With LDA, we obtain for Rb4TiSe4 (P-43m) a calculated smallest direct gap of 2.205 eV.
Calculations on Al2Cu (Fm-3m, #225) (under 20 GPa) with PBEsol yield a lattice constant a of 5.473 Å, a density of 4.760 g/cm³ and a mean distance to the nearest neighbour of 2.370 Å. Experiment gives Al2Cu (I4/mcm) at ambient pressure a density of 4.35 g/cm³.
Calculations on CoRuSi4 (R-3m, #166) (under 3 GPa) with PBE yield a density of states within about 0.2 eV of the Fermi level of 0.336 states/eV per atom.
With LAK, we obtain for α-Fe a volume of 12.5 Å³ per atom. Experiment gives it a volume of 11.77 Å³/atom (300 K, diffraction).
Calculations on NbRuCo3Cu3 (P-4m2) with BLYP yield a magnetic moment of 0.45 μB per atom.
With LDA, we obtain for Y3GaN4 (R-3m) an elastic constant C33 of 346.5 GPa and an elastic constant C44 of 87.52 GPa.
With PBEsol, we obtain for HfZrTiN3 (P3m1) (-1.6% biaxial strain in the (0001) plane) a volume of 10.7 Å³ per atom.
Calculations on CFK3O3 (R-3c, #167) (under biaxial strain of -2% in the (10-10) plane) with HSE06@PBE yield a calculated band gap of 5.79 eV.
With PBEsol, we obtain for MnTe (P63/mmc) (+1.2% biaxial strain in the (0001) plane) a strain normal to the (0001) plane of -0.947 %.
Calculations on Mn3PtZn4 (Cmmm, #65) (without spin polarization) with PBE (remark: doubtful: it includes the strain energy of another functional's geometry) yield an energy relative to the ferromagnetic start of 535.7 meV per Mn atom.
With GFN1-xTB (tight binding), we obtain for N5NbTi4 (I4/m, #87) (+3% (001) biaxial strain, out-of-plane dimension fixed) an energy relative to the unstrained cell of 25.71 meV/atom and a mean in-plane stress, positive in tension of 13.51 GPa.
Calculations on AuCuSn2 (P-31m, #162) with PET-OMat-S (machine-learned potential) yield a lowest optical phonon at the zone centre (negative if imaginary) of 53.48 cm⁻¹.
With SCAN, we obtain for Ta4VN5 (P-6m2) (-0.8% biaxial strain in the (0001) plane) a calculated band gap of 0.00 eV.
With WC, we obtain for 2H-GeSi a calculated band gap of 0.35 eV. Experiment gives Si0.5Ge0.5 (alloy, amorphous) an optical gap of 1.45 eV (film, hydrogenated a-Si,Ge:H, about 50 at.% Ge, glow discharge, Tauc plot).
Calculations on O4SiTi (Pnc2, #30) with LDA (remark: doubtful: it includes the strain energy of another functional's geometry) yield a formation energy of -3.16 eV per atom.
Calculations on FeSe (P63/mmc) (+1.5% uniaxial strain along [1-100]) with LDA yield a density of states within about 0.2 eV of the Fermi level of 1.098 states/eV per atom, a mean Fermi velocity of 2.659 10⁵ m/s, a spin polarisation near the Fermi level of -29.52 % and a largest spin moment on one atom of 1.599 μB.